Calculated properties

Compound; Symmetry; System; experiment; Theory; Remark; Formation enthalpy [eV/atom]
NbMoCo; Ima2, #46; -; -; r²SCAN; -; 0.00
LaMnCo; Imma, #74; -; -; GGA-PBE; -; 0.05
Si2GeN4; P2_1/m, #11; -; -; MACE-MPA-0 (machine-learned potential); -; -0.81
Zr2PtCu; P4/mmm; -; -; SevenNet-l3i5 (machine-learned potential); -; -0.54
SnGe3Si12; Cm; -; -; r²SCAN; doubtful: it includes the strain energy of another functional's geometry; 0.04
CuCoAl2; Fm-3m, #225; -; -; GGA-PBE; -; -0.37
Mg4Zn3O7; C2/m, #12; ordering with C2/m symmetry, 43% of pairs unlike; -; GGA-PBEsol; -; -2.21
In2SeS; Pm; -; -; LDA; doubtful: it includes the strain energy of another functional's geometry; -0.53
IrMoO5; Amm2, #38; -; -; GGA-PBE; doubtful: it includes the strain energy of another functional's geometry; -1.28
NaLiH2S2; Pccm; -; -; PET-OMat-S (machine-learned potential); -; -0.74
PtReSe4; P2/m; -; -; r2SCAN+rVV10; doubtful: it includes the strain energy of another functional's geometry; -0.20
Sr2TiSnO6; P4/mmm, #123; -; -; GGA-PBE; -; -2.64
rock-salt copper monoxide; -; -; CuO (tenorite, C2/c): formation enthalpy = -157.3 kJ/mol (298 K); WC; doubtful: it includes the strain energy of another functional's geometry; -0.45
CaZrRh6Si4; P6/mmm, #191; -; -; GGA-PBEsol; doubtful: it includes the strain energy of another functional's geometry; -0.88
ordered Ge0.75Si0.25C; P3m1, #156; -; -; PBE+D3(BJ); -; 0.71
platinum monogermanide (PtGe); P2_13, #198; -; PtGe (Pnma): formation enthalpy = -90.79 kJ/mol (direct synthesis calorimetry); GGA-PBEsol; -; -0.34
Ni2Cu3Al3; P4mm, #99; -; -; r²SCAN; -; -0.22
TiZr2Al; Fm-3m; -; -; PET-OMat-S (machine-learned potential); not the ground state; -0.15
lithium bismuthate (LiBiO3); R-3, #148; -; -; PBE+D3; -; -1.20
α-SnO; P4/nmm; -; formation enthalpy = -286 kJ/mol (tetragonal); SevenNet-0 (machine-learned potential); doubtful: it includes the strain energy of another functional's geometry; -1.32
TaSbS5; Amm2, #38; -; -; SevenNet-0 (machine-learned potential); doubtful: it relaxed to a cell whose proportions differ from the given one's by over 8%; -0.28
Ca3ZnO4; Pm-3m, #221; -; -; SevenNet-0 (machine-learned potential); -; -2.53
YGa2BN4; P3m1, #156; -; -; GGA-PBE; doubtful: it includes the strain energy of another functional's geometry; -0.57
H4MnO2BrCl; Cm, #8; -; -; MS2; doubtful: it includes the strain energy of another functional's geometry; -1.08